Calculated properties

When AlN (space group F4̄3m) ((001) biaxial strain, ε = +0.8%) is calculated with DFT (PBEsol), the low-frequency dielectric constant is 8.6. As measured, AlN (F-43m) has a static permittivity of 8.07 (film, from the ellipsometric dielectric function). When Sr2InVO6 (space group P4/mmm) is calculated with DFT (PBEsol), the calculated bandgap is 0.00 eV. When Hf₂MnNi (space group P4/mmm) is calculated with AM05, the average DOS within approximately ±0.2 eV of the Fermi level is 0.735 states/eV per atom and the average Fermi velocity is 3.521 10⁵ m/s. When Tl₂ClI (space group Amm2) is calculated with DFT (PBEsol), the electron band mass is 0.32 m_e. We ran r2SCAN meta-GGA on Ag₂CuAl (space group P3m1) (under 2.5 GPa pressure) and found that its average DOS within approximately ±0.2 eV of the Fermi level is 0.196 states/eV per atom and its average Fermi velocity is 10.41 10⁵ m/s. We ran DFT (PBEsol) on Cu₃Ge (space group P6̄m2) ((0001) biaxial strain, ε = +0.75%) and found that its εzz (z normal to the (0001) plane) is -0.650 %. When SiSn (space group Pmma) ((001) biaxial strain, ε = -2.4%) is calculated with GFN1-xTB (tight binding) (remark: without LO-TO splitting), the ω_max(Γ) is 484 cm⁻¹. We ran DFT (PBE) on YScSi₂O₇ (space group C2) and found that its mean bond length between the Y site and its 6 nearest neighbours is 2.291 Å. We ran PBE+D3(BJ) on Mo₂SSe₃ (space group P3̄m1) and found that its volumetric mass density is 6.678 g/cm^3, its avg. NN distance rNN is 2.486 Å, its lattice parameter a is 3.244 Å, its unit-cell edge length c is 25.14 Å and its mean bond length between the Mo site and its 6 nearest neighbours is 2.496 Å. We ran PW91 on Sr₂HfRuO₆ (space group C2/m) and found that its net magnetic moment μ is 0.20 μB/atom. When B2 AuZn (space group Pm3̄m) (ε_biax = +2% in the (001) plane, all other strains zero) is calculated with DFT (PBE), the average DOS within approximately ±0.2 eV of the Fermi level is 0.250 states/eV per atom, the average Fermi velocity is 14.47 10⁵ m/s, the strain energy Es is 7.771 meV atom⁻¹ and the mean in-plane stress σ∥ (positive = tensile) is 4.039 GPa. We ran DFT (PBEsol) on Mg₈S₅Se₃ (space group P3m1) and found that its ΔHf is -1.34 eV atom⁻¹. When Lu₂Sc₂Sn₃ (space group P6̄m2) (under 6 GPa pressure) is calculated with PET-OMat-S (machine-learned potential), the V/N is 27.9 Å^3/atom. We ran DFT (PBEsol) on Mo2N (space group R-3m) (-0.75% biaxial strain in the (0001) plane) and found that its average DOS within approximately ±0.2 eV of the Fermi level is 0.565 states/eV per atom and its average Fermi velocity is 4.058 10⁵ m/s. When LiNbO3-type ZnTiO₃ (space group R3c) is calculated with DFT (PBEsol), the ΔHf is -2.45 eV atom⁻¹. In experiments on ZnTiO3 (R-3), the formation enthalpy is -309.1 kcal/mol, or -2.681 eV/atom (298 K). When Sr₂SbNbO₆ (space group Amm2) is calculated with MACE-MPA-0 (machine-learned potential), the V/N is 15.6 Å^3/atom. We ran MACE-MPA-0 (machine-learned potential) on YLuSi₂O₇ (space group C2/m) and found that its bulk modulus B0 is 142 GPa. When Pb2SeTe (space group P4/mmm) (at 1.5 GPa) is calculated with HSE06 hybrid DFT, the calculated bandgap is 0.44 eV. Experiment gives PbSe0.5Te0.5 (alloy, Fm-3m) at ambient pressure a band gap of 0.3 eV (300 K, optical gap). We ran DFT (PBEsol) on InScAlN₃ (space group P2₁) and found that its mean bond length between the Sc site and its 4 nearest neighbours is 2.096 Å. When GaAlSeS (space group P3m1) (+2.4% biaxial strain in the (0001) plane) is calculated with HSE06@PBE, the calculated bandgap is 1.77 eV. When TaSbSe₅ (space group I4mm) is calculated with DFT (PBEsol), the volumetric mass density is 3.705 g/cm^3, the avg. NN distance rNN is 2.488 Å, the lattice parameter a is 6.500 Å, the unit-cell edge length c is 14.80 Å and the mean bond length between the Se site and its 2 nearest neighbours is 2.625 Å. We ran DFT (PBEsol) on SnSi5C6 (space group Cm) (+2.4% biaxial strain in the (001) plane) and found that its lattice parameter a is 16.84 Å, its lattice parameter b is 3.234 Å, its unit-cell edge length c is 5.433 Å, its volumetric mass density is 3.975 g/cm^3, its avg. NN distance rNN is 1.915 Å and its shortest bond length from Si to its first coordination sphere is 1.844 Å. When orthorhombic CaCl₂ (space group Pnnm) ((100) biaxial strain, ε = -2%) is calculated with DFT (PBEsol) (remark: without LO-TO splitting), the ω_max(Γ) is 251 cm⁻¹. We ran SevenNet-0 (machine-learned potential) on LiBaBi (space group P6̄2m) (uniaxial [0001] strain of +2%, laterally clamped) (remark: without LO-TO splitting) and found that its ω_max(Γ) is 191 cm⁻¹.